Relaxed structures from a DFT study of Ag on Ce's site in CeO2 (Fm-3m)

They can include metastable forms and reference structures, such as a clean host or a free molecule. Learned potentials proposed many of the starting structures, and made any amorphous part.

A periodic cell (AgCe19O40, charge +1), relaxed in HSE06 with forces of up to 0.20 eV/Å left:
60
Lattice="-2.7188 5.4377 8.1565 8.1565 5.4377 2.7188 -8.1565 5.4377 -2.7188" pbc="T T T"
O -4.175 6.846 -1.347
Ag -0.251 10.615 -0.062
Ce -2.693 2.731 -0.015
Ce -5.374 5.325 0.025
Ce 0.012 5.441 0.009
Ce -2.726 8.148 0.041
O 1.127 1.054 0.669
O -6.806 6.776 1.046
O -1.344 4.179 1.323
O -1.306 9.583 1.313
O 1.406 3.939 1.365
O -4.072 4.065 1.377
O 1.333 6.679 1.365
O -4.069 6.766 1.356
O -4.054 9.493 1.361
O -1.374 6.878 1.498
O 1.551 9.302 1.556
Ce -0.097 2.766 2.713
Ce 2.725 5.457 2.721
Ce -5.42 8.174 2.669
Ce -2.723 10.942 2.713
Ce -2.711 5.465 2.752
Ce 0.067 8.147 2.765
O -9.366 9.353 3.938
O -1.346 4.085 4.007
O -4.071 6.846 4.002
O -1.363 9.543 4.004
O 1.353 4.082 4.111
O 1.37 6.785 4.067
O 4.037 6.778 4.054
O -4.076 9.548 4.074
O -6.735 9.561 4.094
O -4.087 12.267 4.085
O 6.647 6.991 4.236
O 1.366 9.509 4.182
O -1.358 12.254 4.155
O -1.362 6.788 4.393
Ce 0.063 5.354 5.449
Ce -2.798 8.253 5.397
Ce -5.44 10.908 5.446
Ce -0.012 10.876 5.403
Ce 2.74 8.16 5.452
Ce -2.678 13.598 5.455
O -4.203 6.979 6.647
O -1.293 9.427 6.744
O 1.367 12.278 6.662
O 1.308 6.86 6.783
O -6.702 9.556 6.796
O -4.023 9.619 6.775
O 1.407 9.584 6.838
O 4.104 9.556 6.833
O -1.376 12.15 6.831
O -4.119 12.3 6.849
O -1.507 6.6 7.428
Ce 2.75 10.983 8.129
Ce -0.002 13.591 8.149
Ce 0.168 8.325 8.158
O 1.422 9.569 9.521
O 4.102 9.564 9.537
O 1.309 12.256 9.474

A periodic cell (AgCe19O40, net moment 1 μB), relaxed in HSE06:
60
Lattice="-2.7188 5.4377 8.1565 8.1565 5.4377 2.7188 -8.1565 5.4377 -2.7188" pbc="T T T"
O -6.671 6.936 -1.208
Ce -2.757 2.793 0.017
Ce -5.502 5.449 -0.03
Ce -2.78 8.067 -0.009
O 1.339 4.109 1.342
O -1.388 6.8 1.32
O -4.093 4.079 1.352
O -1.382 4.084 1.386
O 4.073 4.057 1.361
O -6.832 6.817 1.432
O -4.101 6.798 1.353
O 1.347 6.756 1.355
O 4.071 6.792 1.379
O -4.081 9.504 1.367
O -1.38 9.502 1.378
O 1.483 9.386 1.458
Ce 0.061 2.729 2.719
Ce -2.718 5.439 2.724
Ce 2.731 5.418 2.713
Ag 7.065 5.435 2.717
Ce -5.458 8.164 2.733
Ce 0.049 8.173 2.687
Ce -2.776 10.865 2.777
O -1.361 6.792 4.006
O -1.351 4.069 4.129
O 1.384 4.1 4.054
O -4.087 6.788 4.074
O 1.364 6.83 4.067
O 4.068 6.797 4.095
O 6.78 6.816 4.088
O -9.478 9.515 4.063
O -6.842 9.498 4.062
O -4.099 9.518 4.087
O -1.385 9.507 4.081
O 1.325 9.539 4.099
O -4.07 12.225 4.073
O -1.39 12.224 4.062
Ce 0.023 5.539 5.413
Ce -2.663 8.148 5.445
Ce 2.709 8.17 5.424
Ce -5.447 10.858 5.437
Ce -0.021 10.885 5.44
Ce -2.73 13.555 5.391
O -1.215 6.931 6.639
O -4.092 6.806 6.774
O 1.42 6.789 6.79
O -6.755 9.512 6.797
O -4.077 9.504 6.816
O 1.347 9.52 6.792
O 4.06 9.499 6.787
O -1.381 9.575 6.798
O -6.77 12.201 6.782
O -4.087 12.225 6.765
O 1.364 12.213 6.836
O -1.359 12.292 6.776
Ce -2.729 10.881 8.148
Ce 2.666 10.864 8.086
Ce -0.044 8.122 8.161
Ce 0.005 13.58 8.251
O 4.095 9.491 9.493

A periodic cell (AgCe19O40, charge -1), relaxed in HSE06 with forces of up to 0.18 eV/Å left:
60
Lattice="-2.7188 5.4377 8.1565 8.1565 5.4377 2.7188 -8.1565 5.4377 -2.7188" pbc="T T T"
O -6.677 6.927 -1.225
Ce -2.772 2.797 -0.007
Ce -5.505 5.438 -0.026
Ce -2.771 8.081 -0.007
O -4.096 4.077 1.35
O -1.389 4.082 1.341
O -4.096 6.8 1.35
O -1.388 6.796 1.341
O 1.334 4.111 1.356
O 4.066 4.07 1.366
O -6.819 6.796 1.412
O 1.334 6.764 1.355
O 4.067 6.806 1.366
O -4.082 9.513 1.371
O -1.37 9.498 1.38
O 1.481 9.386 1.493
Ce 0.061 2.723 2.71
Ce -2.72 5.439 2.723
Ce 2.725 5.438 2.71
Ag 7.062 5.437 2.72
Ce -5.44 8.162 2.728
Ce 0.063 8.153 2.709
Ce -2.758 10.876 2.783
O -9.377 9.396 3.945
O -1.37 4.093 4.031
O -1.37 6.784 4.031
O 1.37 4.072 4.073
O -4.098 6.8 4.079
O 1.37 6.803 4.072
O 4.074 6.8 4.09
O 6.786 6.819 4.095
O -6.737 9.522 4.089
O -4.047 9.525 4.075
O -1.36 9.51 4.082
O 1.337 9.518 4.131
O -4.046 12.227 4.074
O -1.358 12.241 4.082
Ce -2.643 8.136 5.443
Ce 2.716 8.151 5.445
Ce -5.419 10.876 5.439
Ce -0.013 10.875 5.442
Ce -2.643 13.616 5.442
Ce -0.02 5.438 5.47
O -1.221 6.918 6.664
O -4.091 6.81 6.776
O 1.42 6.791 6.809
O -6.764 9.537 6.795
O -4.078 9.507 6.79
O -1.377 9.541 6.801
O 1.349 9.52 6.807
O 4.057 9.515 6.797
O -6.763 12.216 6.795
O -4.077 12.244 6.79
O -1.377 12.212 6.8
O 1.349 12.23 6.808
Ce -2.731 10.876 8.148
Ce 2.658 10.875 8.089
Ce -0.042 8.117 8.159
Ce -0.04 13.634 8.159
O 4.065 9.503 9.495

A periodic cell (AgCe19O40, charge -2, net moment 1 μB), relaxed in HSE06:
60
Lattice="-2.7188 5.4377 8.1565 8.1565 5.4377 2.7188 -8.1565 5.4377 -2.7188" pbc="T T T"
O -6.656 6.897 -1.258
Ce -2.696 2.683 -0.057
Ce -5.435 5.432 -0.027
Ce -2.717 8.158 -0.033
O -4.089 4.066 1.312
O 1.321 4.097 1.339
O -1.373 6.729 1.319
O -4.093 6.799 1.32
O 1.323 6.774 1.329
O -4.111 9.521 1.343
O -1.376 4.014 1.354
O 4.01 4.092 1.368
O -6.81 6.79 1.392
O 4.017 6.798 1.37
O -1.45 9.376 1.432
O 1.478 9.408 1.488
Ce 0.023 2.687 2.685
Ce -2.725 5.425 2.678
Ce 2.696 5.429 2.705
Ce -5.452 8.154 2.7
Ce -0.005 8.164 2.693
Ce -2.688 10.845 2.672
O 6.861 6.722 3.988
O -4.074 6.789 3.996
O -1.372 6.787 4.024
O -6.844 9.52 4.042
O -1.359 12.227 4.013
O -1.369 4.083 4.104
O 1.35 4.068 4.051
O 1.367 6.803 4.062
O 4.115 6.789 4.072
O -4.096 9.511 4.053
O -1.356 9.523 4.09
O 1.345 9.525 4.122
O -9.592 9.595 4.13
O -4.077 12.246 4.065
Ce -0.039 5.468 5.444
Ce -2.723 8.146 5.421
Ce 2.724 8.158 5.415
Ce -5.423 10.883 5.41
Ce -0.003 10.887 5.437
Ce -2.752 13.627 5.431
O -4.203 6.898 6.63
O -1.273 6.94 6.68
O -6.743 9.518 6.744
O 4.082 9.525 6.721
O -6.738 12.226 6.748
O 1.385 6.788 6.773
O -4.051 9.532 6.784
O 1.366 9.51 6.797
O -1.355 9.585 6.795
O -4.05 12.209 6.777
O 1.36 12.242 6.802
O -1.354 12.301 6.76
Ag -2.727 5.441 8.139
Ce -0.012 8.153 8.148
Ce -2.723 10.874 8.136
Ce 2.706 10.879 8.141
Ce -0.033 13.629 8.171
O 3.924 9.41 9.371

A periodic cell (AgCe19O40, charge -3), relaxed in HSE06 with forces of up to 0.13 eV/Å left:
60
Lattice="-2.7188 5.4377 8.1565 8.1565 5.4377 2.7188 -8.1565 5.4377 -2.7188" pbc="T T T"
O -6.672 6.909 -1.236
Ag 0.003 0.003 0.002
Ce -2.703 2.695 -0.011
Ce -5.455 5.439 -0.021
Ce 0.002 5.439 0.001
Ce -2.703 8.182 -0.01
O -4.084 4.073 1.333
O -1.367 4.1 1.328
O -4.084 6.804 1.334
O -1.367 6.778 1.328
O 1.33 4.099 1.368
O 4.028 4.088 1.381
O -6.798 6.789 1.412
O 1.328 6.777 1.37
O 4.029 6.789 1.381
O -4.13 9.525 1.358
O -1.483 9.406 1.484
O 1.484 9.404 1.485
Ce -0.01 2.696 2.704
Ce -2.72 5.438 2.694
Ce 2.695 5.439 2.722
Ce -5.437 8.157 2.719
Ce -0.011 8.183 2.704
Ce -2.697 10.877 2.701
O -1.379 4.087 4.027
O -4.075 6.789 4.025
O -1.379 6.789 4.028
O -9.391 9.405 3.956
O 1.334 4.073 4.086
O 1.333 6.805 4.086
O 4.026 6.79 4.077
O -6.744 9.525 4.081
O -4.051 9.511 4.072
O -1.339 9.526 4.131
O 1.358 9.525 4.132
O -4.051 12.243 4.073
O -1.336 12.227 4.13
O 6.674 6.91 4.203
Ce 2.72 8.158 5.439
Ce -5.412 10.875 5.437
Ce -0.021 5.438 5.457
Ce -2.708 8.132 5.453
Ce 0.004 10.877 5.464
Ce -2.705 13.62 5.454
O -4.201 6.909 6.674
O -1.234 6.91 6.673
O 4.082 9.525 6.745
O 1.413 6.789 6.801
O -6.746 9.526 6.777
O -4.045 9.537 6.789
O -1.35 9.537 6.829
O 1.367 9.509 6.824
O -6.745 12.227 6.777
O -4.046 12.215 6.789
O -1.35 12.215 6.829
O 1.368 12.242 6.824
Ce -0.014 8.133 8.168
Ce 2.738 10.875 8.178
Ce -0.015 13.619 8.169
O 3.956 9.404 9.392

A periodic cell (AgCe19O40, charge +1, net moment 2 μB), relaxed in HSE06 with forces of up to 0.25 eV/Å left:
60
Lattice="-2.7188 5.4377 8.1565 8.1565 5.4377 2.7188 -8.1565 5.4377 -2.7188" pbc="T T T"
O -4.196 6.844 -1.321
Ce -2.7 2.751 -0.019
Ce 0.006 5.435 0.021
Ce -5.379 5.306 0.061
Ce -2.732 8.109 0.05
O -6.797 6.789 1.066
O -1.368 4.114 1.339
O 1.383 3.915 1.389
O -4.071 4.055 1.354
O 4.111 4.158 1.382
O 1.364 6.698 1.376
O -4.059 6.764 1.388
O -4.112 9.5 1.367
O -1.342 6.783 1.46
O -1.435 9.406 1.471
O 1.526 9.372 1.554
Ag 7.213 5.392 2.732
Ce 2.755 5.464 2.726
Ce -5.421 8.176 2.689
Ce -0.087 2.792 2.776
Ce -2.699 5.466 2.753
Ce 0.058 8.155 2.752
Ce -2.725 10.899 2.76
O -9.336 9.4 3.947
O -1.342 4.117 4.032
O -4.071 6.858 4.047
O 1.339 4.082 4.123
O 1.415 6.78 4.078
O 4.115 6.787 4.074
O -4.045 9.548 4.078
O -6.711 9.559 4.103
O -1.354 9.575 4.09
O -4.075 12.261 4.104
O 6.817 6.888 4.201
O 1.368 9.506 4.192
O -1.361 12.278 4.157
O -1.333 6.833 4.295
Ce 0.076 5.355 5.441
Ce -2.759 8.258 5.385
Ce -0.016 10.896 5.425
Ce 2.753 8.152 5.463
Ce -5.434 10.912 5.456
Ce -2.688 13.623 5.501
O -4.083 6.902 6.708
O 1.359 12.275 6.667
O 1.365 6.851 6.801
O -1.301 9.492 6.786
O -6.707 9.556 6.809
O -4.033 9.552 6.781
O 1.425 9.588 6.85
O 4.113 9.569 6.777
O -1.39 12.196 6.85
O -4.131 12.217 6.868
O -1.303 6.782 7.138
Ce 2.753 10.943 8.112
Ce 0.175 8.336 8.171
Ce -0.024 13.629 8.155
O -1.478 6.465 8.391
O 4.016 9.42 9.426
O 1.367 12.284 9.478

A periodic cell (AgCe19O40, charge +3, net moment 4 μB), relaxed in HSE06 with forces of up to 0.16 eV/Å left:
60
Lattice="-2.7188 5.4377 8.1565 8.1565 5.4377 2.7188 -8.1565 5.4377 -2.7188" pbc="T T T"
O -4.104 4.09 -1.323
O -4.229 6.849 -1.304
Ce -2.667 2.676 -0.031
Ce 0.004 5.425 0.024
Ag -0.274 10.567 0.038
Ce -5.33 5.346 0.117
Ce -2.767 8.08 0.056
O -6.797 6.79 1.093
O -1.345 4.024 1.376
O 1.406 3.984 1.388
O -4.046 4.061 1.397
O -4.069 6.741 1.407
O 1.377 6.793 1.378
O -1.444 9.392 1.421
O -4.113 9.485 1.369
O 1.279 9.561 1.395
O -1.347 6.737 1.472
Ce 2.75 5.465 2.72
Ce -5.445 8.175 2.696
Ce -2.73 10.898 2.725
Ce -0.067 2.788 2.778
Ce -2.693 5.429 2.782
Ce 0.002 8.102 2.791
O -1.31 4.081 4.096
O 1.342 4.089 4.109
O 6.894 6.702 4.108
O 1.402 6.761 4.088
O 4.134 6.787 4.066
O -4.066 6.868 4.064
O -9.574 9.548 4.101
O -1.387 9.542 4.061
O 1.383 9.473 4.102
O -6.826 9.556 4.094
O -4.114 9.555 4.088
O -4.082 12.252 4.103
O -1.372 12.27 4.107
O -1.325 6.819 4.288
Ce 0.092 5.396 5.412
Ce -2.804 8.274 5.382
Ce -0.019 10.902 5.397
Ce 2.767 8.152 5.461
Ce -5.481 10.908 5.466
Ce -2.724 13.582 5.482
O 1.34 12.296 6.682
O -4.044 6.808 6.755
O 1.368 6.866 6.808
O -4.079 9.514 6.797
O 4.133 9.549 6.848
O -1.314 9.558 6.777
O 1.436 9.616 6.799
O -1.381 12.25 6.818
O -4.147 12.194 6.856
O -1.274 6.904 7.078
Ce -0.028 13.598 8.133
Ce 0.22 8.425 8.155
Ce 2.791 10.986 8.151
O -1.497 6.662 8.326
O 4.006 9.422 9.549
O 1.424 9.6 9.526
O 1.386 12.283 9.466

A periodic cell (AgCe19O40, charge +2, net moment 3 μB), relaxed in HSE06 with forces of up to 0.15 eV/Å left:
60
Lattice="-2.7188 5.4377 8.1565 8.1565 5.4377 2.7188 -8.1565 5.4377 -2.7188" pbc="T T T"
O -4.2 6.848 -1.325
Ce -2.681 2.698 -0.054
Ce 0.004 5.423 0.017
Ag -0.426 10.621 -0.046
Ce -5.359 5.293 0.078
Ce -2.76 8.085 0.062
O -6.811 6.793 1.075
O 1.383 3.945 1.39
O -4.069 4.041 1.37
O -1.361 4.013 1.367
O 4.098 4.176 1.388
O -4.073 6.74 1.388
O 1.35 6.72 1.357
O -1.405 9.388 1.413
O -4.105 9.482 1.373
O -1.355 6.735 1.477
O 1.511 9.397 1.557
Ce 2.742 5.461 2.727
Ce -5.446 8.162 2.685
Ce -2.733 10.872 2.719
Ce -0.065 2.787 2.78
Ce -2.707 5.436 2.762
Ce 0.058 8.136 2.772
O -4.07 6.853 4.025
O -1.318 4.09 4.076
O 1.336 4.084 4.111
O 6.861 6.689 4.05
O 1.409 6.775 4.072
O 4.131 6.775 4.076
O -9.571 9.523 4.079
O -4.11 9.542 4.079
O -6.829 9.561 4.089
O -1.386 9.557 4.057
O -4.093 12.251 4.108
O -1.382 12.279 4.082
O 1.355 9.498 4.193
O -1.329 6.815 4.325
Ce 0.066 5.38 5.428
Ce -2.799 8.264 5.373
Ce -0.024 10.9 5.408
Ce 2.761 8.146 5.467
Ce -5.461 10.916 5.456
Ce -2.716 13.605 5.486
O -4.095 6.901 6.675
O 1.352 12.287 6.672
O 1.344 6.862 6.793
O -6.711 9.547 6.804
O -1.297 9.521 6.774
O -4.035 9.561 6.793
O 1.439 9.609 6.839
O 4.127 9.554 6.817
O -1.387 12.238 6.807
O -4.133 12.227 6.865
O -1.323 6.854 7.199
Ce 2.752 10.99 8.122
Ce 0.216 8.393 8.173
Ce -0.051 13.637 8.171
O -1.516 6.597 8.456
O 3.946 9.448 9.498
O 1.35 12.292 9.479

A periodic cell (AgCe19O40, charge +5, net moment 2 μB), relaxed in DD-RSH-CAM:
60
Lattice="-2.7188 5.4377 8.1565 8.1565 5.4377 2.7188 -8.1565 5.4377 -2.7188" pbc="T T T"
O -6.84 6.81 -1.355
O -4.143 4.132 -1.326
O -4.144 6.814 -1.287
Ce -2.909 2.978 0.009
Ce -5.463 5.511 0.095
Ce -2.801 8.021 0.072
O -1.255 1.222 0.301
Ag 0.067 10.776 0.96
O 1.371 6.798 1.309
O -1.372 9.441 1.303
O -1.36 3.964 1.401
O -4.121 4.148 1.403
O 1.486 4.092 1.368
O -1.373 6.7 1.352
O -6.803 6.857 1.384
O -4.115 9.493 1.362
O -4.084 6.817 1.463
O 1.385 9.494 1.465
Ce 2.813 5.444 2.681
Ce 0.004 8.059 2.718
Ce 0.119 2.916 2.809
Ce -2.69 5.437 2.798
Ce -5.485 8.177 2.759
Ce -2.899 10.748 2.756
O -1.382 12.219 3.744
O -1.334 6.8 4.01
O -9.852 9.521 4.04
O -4.091 12.15 4.044
O -1.316 4.096 4.126
O 1.398 4.136 4.083
O 1.396 6.808 4.072
O 4.183 6.824 4.054
O -6.994 9.495 4.095
O -4.165 9.511 4.062
O -1.427 9.486 4.074
O 1.32 9.528 4.101
O -4.065 6.775 4.28
Ce -2.68 13.4 5.206
Ce 0.059 5.572 5.418
Ce -2.61 8.217 5.408
Ce 2.698 8.157 5.43
Ce -0.021 10.851 5.369
Ce -5.493 10.909 5.472
O -1.213 6.977 6.626
O -1.35 12.267 6.658
O 1.415 6.806 6.817
O -4.132 9.521 6.799
O 1.308 9.521 6.766
O -1.397 9.592 6.795
O 1.346 12.2 6.778
O -4.121 12.327 6.76
O 4.038 9.447 6.862
O -2.968 15.155 6.851
O -4.071 6.685 7.189
Ce 2.579 10.845 7.974
Ce -0.042 8.132 8.09
Ce -2.723 10.88 8.117
Ce 0.036 13.506 8.168
O 1.368 12.3 9.445
O 1.657 9.563 9.532

A periodic cell (AgCe19O40, charge +4, net moment 1 μB), relaxed in DD-RSH-CAM:
60
Lattice="-2.7188 5.4377 8.1565 8.1565 5.4377 2.7188 -8.1565 5.4377 -2.7188" pbc="T T T"
O -4.142 4.095 -1.332
O -6.839 6.836 -1.345
O -4.146 6.793 -1.297
Ce -2.855 2.9 -0.003
Ce -5.466 5.482 0.085
Ce -2.81 8.026 0.078
O -1.255 1.273 0.192
Ag 0.031 10.842 0.883
O 1.339 6.825 1.313
O -1.408 9.466 1.306
O -1.345 3.985 1.409
O -4.102 4.125 1.401
O 1.49 4.115 1.375
O -1.386 6.719 1.361
O -6.807 6.834 1.404
O -4.092 6.803 1.441
O -4.134 9.479 1.376
O 1.339 9.537 1.455
Ce 2.793 5.448 2.704
Ce -0.022 8.095 2.724
Ce 0.116 2.897 2.792
Ce -2.692 5.428 2.79
Ce -5.487 8.158 2.772
Ce -2.881 10.728 2.756
O -1.385 12.22 3.738
O -1.346 6.793 4.024
O -9.791 9.487 4.028
O -1.318 4.088 4.119
O 1.384 4.125 4.082
O 1.389 6.808 4.07
O 4.163 6.81 4.08
O -6.988 9.503 4.099
O -4.167 9.497 4.077
O -1.417 9.482 4.094
O 1.331 9.515 4.103
O -4.079 12.142 4.057
O -4.076 6.776 4.213
Ce -2.674 13.396 5.201
Ce 0.066 5.574 5.413
Ce 2.714 8.169 5.439
Ce -0.012 10.829 5.394
Ce -2.647 8.16 5.482
Ce -5.49 10.903 5.472
O -1.173 6.962 6.637
O -1.351 12.241 6.656
O 1.439 6.815 6.813
O 1.31 9.534 6.779
O -4.132 9.574 6.813
O -1.405 9.567 6.818
O 1.35 12.216 6.822
O -4.12 12.359 6.769
O -4.082 6.727 6.944
O 4.046 9.447 6.887
O -2.899 15.149 6.87
Ce 2.617 10.893 8.046
Ce -0.02 8.143 8.096
Ce -2.727 10.889 8.128
Ce 0.024 13.518 8.192
O 1.656 9.551 9.536
O 1.311 12.282 9.481

A periodic cell (AgCe19O40, charge +3, net moment 2 μB), relaxed in DD-RSH-CAM with forces of up to 0.11 eV/Å left:
60
Lattice="-2.7188 5.4377 8.1565 8.1565 5.4377 2.7188 -8.1565 5.4377 -2.7188" pbc="T T T"
O -4.097 4.105 -1.346
O -4.12 6.779 -1.316
O -6.771 6.927 -1.229
O -1.243 1.355 0.026
Ce -2.846 2.897 -0.003
Ce -5.481 5.476 0.06
Ce -2.804 8.03 0.107
Ag 0.071 10.857 0.781
O 1.314 6.809 1.319
O -1.34 3.958 1.42
O -4.106 4.122 1.406
O 1.49 4.148 1.373
O -1.394 6.681 1.359
O -4.102 6.803 1.418
O 3.996 6.842 1.351
O -1.488 9.395 1.41
O -4.171 9.483 1.375
O 1.429 9.452 1.449
O -6.814 6.819 1.454
Ce 2.784 5.453 2.713
Ce -0.016 8.127 2.701
Ce -2.862 10.699 2.749
Ce 0.13 2.877 2.794
Ce -2.694 5.424 2.79
Ce -5.493 8.148 2.779
O -1.389 12.223 3.738
O -1.342 6.811 4.03
O -9.825 9.476 4.027
O -1.334 4.1 4.133
O 1.367 4.121 4.086
O 1.406 6.808 4.076
O 4.187 6.806 4.09
O -7.001 9.514 4.095
O -4.157 9.478 4.082
O -1.406 9.501 4.134
O 1.326 9.517 4.097
O -4.083 12.133 4.057
O -4.078 6.757 4.152
Ce -2.681 13.385 5.199
Ce 0.062 5.579 5.41
Ce 2.714 8.167 5.44
Ce -0.008 10.827 5.413
Ce -2.64 8.161 5.482
Ce -5.482 10.914 5.477
O -1.185 6.932 6.668
O -1.351 12.234 6.66
O -4.129 6.786 6.78
O 1.434 6.821 6.809
O -1.396 9.544 6.835
O 1.311 9.534 6.778
O -4.109 9.609 6.818
O 1.358 12.219 6.849
O -4.112 12.385 6.769
O 4.037 9.437 6.891
O -2.933 15.153 6.857
Ce 2.609 10.894 8.043
Ce -0.025 8.133 8.134
Ce -2.721 10.881 8.136
Ce 0.008 13.543 8.235
O 1.656 9.545 9.539

A periodic cell (AgCe19O40, charge +2, net moment 1 μB), relaxed in DD-RSH-CAM with forces of up to 0.20 eV/Å left:
60
Lattice="-2.7188 5.4377 8.1565 8.1565 5.4377 2.7188 -8.1565 5.4377 -2.7188" pbc="T T T"
O -4.044 4.076 -1.333
O -4.223 6.819 -1.322
Ce -2.646 2.7 -0.004
Ce 0.003 5.465 0.023
Ce -2.791 8.12 0.034
Ag 0.008 9.752 0.023
Ce -5.346 5.336 0.103
O -6.798 6.795 1.061
O -1.355 4.164 1.348
O 1.387 3.959 1.386
O -4.079 4.085 1.402
O 1.356 6.745 1.394
O -4.074 6.767 1.365
O -4.086 9.495 1.366
O -1.388 9.499 1.371
O 1.387 9.482 1.427
O -1.367 6.828 1.475
Ce 2.731 5.461 2.72
Ce -5.427 8.182 2.687
Ce -2.697 10.953 2.687
Ce -0.123 2.792 2.754
Ce -2.706 5.459 2.756
Ce -0.011 8.107 2.833
O -4.056 6.837 4.011
O -1.378 9.544 4.039
O -1.341 4.076 4.07
O 1.346 4.112 4.139
O 1.365 6.786 4.095
O 4.057 6.785 4.052
O -9.486 9.505 4.066
O -6.795 9.529 4.103
O -4.117 9.54 4.089
O 1.365 9.491 4.137
O -4.08 12.254 4.083
O -1.374 12.247 4.171
O -1.329 6.814 4.298
O 6.699 6.973 4.254
Ce 0.093 5.399 5.422
Ce -2.844 8.278 5.392
Ce -0.029 10.882 5.419
Ce -2.745 13.556 5.423
Ce 2.739 8.162 5.461
Ce -5.475 10.89 5.471
O -4.201 7.009 6.636
O 1.369 12.274 6.697
O 1.337 6.831 6.796
O -1.312 9.545 6.764
O 4.115 9.531 6.831
O -4.049 9.623 6.796
O 1.417 9.58 6.813
O -1.37 12.243 6.846
O -4.144 12.27 6.838
O -1.395 6.839 7.144
Ce 0.162 8.37 8.142
Ce 2.801 10.976 8.164
Ce 0.062 13.537 8.16
O -1.545 6.636 8.407
O 4.081 9.517 9.522
O 1.42 9.557 9.527
O 1.326 12.233 9.472

A periodic cell (AgCe19O40, charge +1), relaxed in DD-RSH-CAM with forces of up to 0.11 eV/Å left:
60
Lattice="-2.7188 5.4377 8.1565 8.1565 5.4377 2.7188 -8.1565 5.4377 -2.7188" pbc="T T T"
O -4.17 6.84 -1.349
Ag -0.251 10.622 -0.066
Ce -2.685 2.732 -0.023
Ce -5.367 5.319 0.036
Ce 0.009 5.442 0.006
Ce -2.722 8.154 0.045
O 1.121 1.043 0.678
O -6.805 6.791 1.027
O -1.361 4.19 1.307
O -1.306 9.591 1.297
O 1.394 3.924 1.364
O -4.083 4.086 1.38
O 1.336 6.664 1.366
O -4.062 6.787 1.352
O -4.049 9.508 1.368
O -1.369 6.884 1.506
O 1.555 9.283 1.566
Ce -0.111 2.775 2.712
Ce 2.727 5.473 2.719
Ce -5.418 8.172 2.671
Ce -2.716 10.948 2.704
Ce -2.717 5.47 2.751
Ce 0.074 8.154 2.762
O -9.36 9.35 3.919
O -1.347 4.076 3.987
O -4.074 6.835 4.001
O 4.03 6.792 4.044
O -1.361 9.54 3.984
O 1.36 4.1 4.125
O 1.367 6.805 4.054
O -6.729 9.542 4.115
O -4.075 9.529 4.074
O -4.088 12.246 4.073
O 1.368 9.522 4.195
O -1.362 12.247 4.173
O 6.638 7.001 4.251
O -1.371 6.772 4.416
Ce 0.074 5.339 5.442
Ce -2.808 8.258 5.387
Ce -0.021 10.869 5.403
Ce 2.738 8.152 5.454
Ce -5.446 10.896 5.452
Ce -2.678 13.592 5.462
O -4.206 6.997 6.642
O -1.296 9.433 6.735
O 1.37 12.257 6.656
O 1.303 6.846 6.775
O 4.104 9.542 6.835
O -6.701 9.551 6.803
O -4.031 9.631 6.77
O 1.406 9.568 6.849
O -1.368 12.155 6.841
O -4.11 12.308 6.851
O -1.497 6.604 7.455
Ce 2.757 10.985 8.13
Ce 0.18 8.333 8.164
Ce -0.006 13.587 8.151
O 1.418 9.564 9.527
O 4.104 9.578 9.534
O 1.31 12.251 9.465

A periodic cell (AgCe19O40, net moment 1 μB), relaxed in DD-RSH-CAM:
60
Lattice="-2.7188 5.4377 8.1565 8.1565 5.4377 2.7188 -8.1565 5.4377 -2.7188" pbc="T T T"
O -4.144 4.068 -1.332
O -6.645 6.956 -1.198
Ce -2.805 2.81 -0.004
Ce -0.016 5.44 0.002
Ce -5.447 5.548 0.032
Ce -2.758 8.099 -0.02
O -4.096 6.827 1.35
O -4.081 4.107 1.379
O -1.384 4.076 1.35
O 1.329 4.151 1.353
O -6.805 6.785 1.424
O -1.391 6.794 1.357
O 1.346 6.85 1.377
O -4.068 9.535 1.364
O -1.348 9.507 1.385
O 1.389 9.499 1.381
Ce 0.058 2.739 2.711
Ce -2.721 5.413 2.738
Ce 2.716 5.447 2.701
Ag 7.048 5.454 2.724
Ce -5.42 8.185 2.727
Ce -0.031 8.088 2.764
Ce -2.778 10.884 2.792
O -9.351 9.351 3.949
O -1.377 4.092 4.045
O -1.387 6.783 4.039
O 1.357 9.492 4.033
O 1.372 4.057 4.068
O -4.104 6.788 4.082
O 1.327 6.788 4.091
O 4.038 6.824 4.08
O 6.755 6.823 4.098
O -6.722 9.512 4.091
O -4.049 9.524 4.079
O -1.364 9.493 4.098
O -4.056 12.217 4.073
O -1.357 12.233 4.079
Ce 2.7 8.148 5.435
Ce -5.423 10.882 5.441
Ce -0.018 10.851 5.417
Ce -2.643 13.605 5.447
Ce -0.025 5.434 5.488
Ce -2.664 8.132 5.472
O -1.214 6.919 6.657
O -4.116 6.818 6.785
O 1.416 6.787 6.825
O -4.126 9.522 6.802
O -1.403 9.527 6.812
O 1.336 9.525 6.759
O 4.053 9.497 6.809
O -6.735 12.213 6.81
O -1.354 12.173 6.792
O 1.351 12.227 6.796
O -4.059 12.259 6.797
Ce -0.05 8.12 8.143
Ce 2.659 10.86 8.086
Ce 0.015 13.564 8.06
O 1.341 9.499 9.506
O 4.059 9.515 9.502
O 1.35 12.213 9.5
